Q: What does PBEsol give for palladium diantimonide (space group #58) (-2.4% uniaxial strain parallel to [010])?
A: The volume per atom is 23 A^3/atom.
Experimentally, unstrained PdSb2 (Pa-3) has a volume of 22.51 Å³/atom (diffraction).

Q: What does rVV10 give for Zr4Te4SSe3 (space group #8)?
A: The volume per atom is 29 A^3/atom.